Task: estimate the GGA-PBEsol result for Sc4C3N (Pm-3m).
Answer: volumetric mass density 3.930 g/cm³, ⟨dNN⟩ 2.298 Å, lattice parameter a 4.597 Å, mean interatomic distance between nitrogen and its 6 nearest neighbouring atoms 2.298 Å and mean interatomic distance between carbon and its 6 nearest neighbouring atoms 2.298 Å

Q: What does GGA-PBEsol give for a two-dimensional crystal of In3GaSe4?
A: The ΔEf is -0.49 eV per atom.

Task: estimate the SevenNet-0 (machine-learned potential) result for the (311) surface of ThB6 (Pm-3m) (6.2 Å film).
Answer: specific surface energy 1.49 J m-2

Task: estimate the GGA-PBEsol result for neutral antisite scandium on the indium sublattice (ScIn) in Sc3In2N5 (Immm) (30-atom cell).
Answer: avg. 1NN radial relaxation around the defect (+ outward, − inward) -0.051 Å and displacement d_max of the most displaced host atom 0.065 Å

As measured, BN (P-6m2) has an optical gap of 6.1 eV (film, 1 layer, 10 K, deep-UV reflectance and photoluminescence).
Q: What does r2SCAN+rVV10 give for a two-dimensional crystal of BN (P-6m2) (2 layers)?
A: The theoretical E_gap is 5.07 eV.

Q: What does r2SCAN0 give for the (100) surface of polar orthorhombic ZrO2 (13.1 Å film)?
A: The ionization energy is 8.99 eV.

Task: estimate the GGA-PBEsol result for the (010) surface of Si2CGe (Cm) (5.2 Å film).
Answer: specific surface energy 0.99 J m-2

Q: What does DFT-LDA give for the (100) surface of InGa4As5 (I-4) (18.2 Å film)?
A: The conduction band minimum below the vacuum level is 4.23 eV.

Q: What does GGA-PBEsol give for the (110) surface of thortveitite-type In2Si2O7 (5.2 Å film)?
A: The theoretical E_gap is 1.76 eV.

Q: What does DFT-LDA give for HfTiSi2 (P21/m)?
A: The average DOS within approximately ±0.2 eV of the Fermi level is 0.274 states/eV per atom.

Task: estimate the HSE06@PBE result for the (001) surface of GeSiO4 (P21) (7.0 Å film).
Answer: theoretical E_gap 4.64 eV

Task: estimate the PBE+D3(BJ) result for the (111) surface of antifluorite Li2O (15.9 Å film).
Answer: conduction band minimum below the vacuum level 0.95 eV

In the lab, TiO2 (rutile, P42/mnm) shows an electron affinity of 4 eV (single crystal, vacuum-reduced n-type, derived using Au work function 4.9 eV, Au Schottky barrier height).
Task: estimate the rSCAN result for the (100) surface of rutile TiO2 (P42/mnm) (4.6 Å film).
Answer: conduction band minimum below the vacuum level 4.82 eV

Q: What does r2SCAN meta-GGA give for the (110) surface of NiSi2 (Fm-3m) (13.5 Å film)?
A: The specific surface energy is 1.23 J m-2.

Task: estimate the GGA-PBEsol result for neutral antisite tellurium on the selenium sublattice (TeSe) (site 2 of 2) in Cd3SeTe2 (Pm) (24-atom cell).
Answer: avg. 1NN radial relaxation around the defect (+ outward, − inward) 0.115 Å and displacement d_max of the most displaced host atom 0.130 Å

Task: estimate the r2SCAN+rVV10 result for a zinc-for-manganese substitution (ZnMn) in Ti2MnOs (Fm-3m) (1 in 8).
Answer: average DOS within approximately ±0.4 eV of the Fermi level 0.596 states/eV per atom, spin polarization P close to the Fermi level -52.15 % and highest spin moment of any atom 1.450 μB

In the lab, the (111) surface of SrF2 (Fm-3m) shows a surface energy of 0.356 J/m² (single crystal, (111) face, cleavage).
Q: What does r2SCAN meta-GGA give for the (111) surface of cubic SrF2 (Fm-3m) (13.2 Å film)?
A: The specific surface energy is 0.44 J m-2.

Q: What does r2SCAN meta-GGA give for the (110) surface of VCoSi (F-43m) (9.5 Å film)?
A: The conduction band minimum below the vacuum level is 4.42 eV.

Q: What does DFT-LDA give for a neutral titanium vacancy (VTi) in Ba2ZrTiO6 (P4mm) (40-atom cell)?
A: The net spin magnetic moment per cell is 4 μB and the highest spin moment of any atom is 0.448 μB.

Q: What does GGA-PBEsol give for Sr2CaMgF8 (I4/mmm) (remark: doubtful: it includes the strain energy of another functional's geometry)?
A: The ΔEf is -3.75 eV per atom.

Experimentally, MgZn3O4 (alloy, P63mc) has a band gap of 3.83 eV (film, optical absorption).
Q: What does PBE0@PBE give for MgZn3O4 (Cm)?
A: The theoretical E_gap is 3.88 eV.

Task: estimate the GGA-PBEsol result for PdRu3 (Imm2).
Answer: theoretical E_gap 0.00 eV

Task: estimate the MACE-MPA-0+D3(BJ) (machine-learned potential) result for Zn substituting for Al (site 5 of 6) in Al2AsP (P3m1) (1 in 18).
Answer: substitution energy 1.11 eV

Task: estimate the GGA-PBEsol result for the (100) surface of WMo (Cmmm) (11.0 Å film).
Answer: average DOS within approximately ±0.2 eV of the Fermi level 0.887 states/eV per atom

Q: What does GGA-PBEsol give for an aluminum-for-zinc substitution (AlZn) (next to 4 S) in Zn5S3Se2 (I-4m2) (1 in 25) (remark: doubtful)?
A: The substitution energy is 0.85 eV.

Task: estimate the r2SCAN+rVV10 result for the (001) surface of o-ZrRuP (10.9 Å film).
Answer: average DOS within approximately ±0.2 eV of the Fermi level 0.683 states/eV per atom

Q: What does vdW-DF2 give for the (001) surface of alpha-Cr (4.2 Å film) (remark: doubtful)?
A: The total magnetic moment per atom is 1.29 μ_B/atom.

Task: estimate the GGA-PBEsol result for a sheet of TaS2 (under +1% of biaxial strain in its plane).
Answer: E_vac − EF 5.99 eV

Task: estimate the PET-OMat-S (machine-learned potential) result for Cs2LiSbIBr5 (Cm).
Answer: highest phonon frequency at q = 0 for the cell used in the calculation 216.1 cm^-1

Q: What does GGA-PBEsol give for the (100) surface of Ta5NbC6 (C2/m) (14.2 Å film)?
A: The average DOS within approximately ±0.2 eV of the Fermi level is 0.387 states/eV per atom.

Q: What does PET-OMat-S (machine-learned potential) give for BaSrSi4 (I-4m2)?
A: The ΔEf is -0.34 eV per atom.

Task: estimate the CHGNet 0.3.0 (machine-learned potential) result for the (111) surface of L12 Ni3Fe (8.1 Å film).
Answer: specific surface energy 1.30 J m-2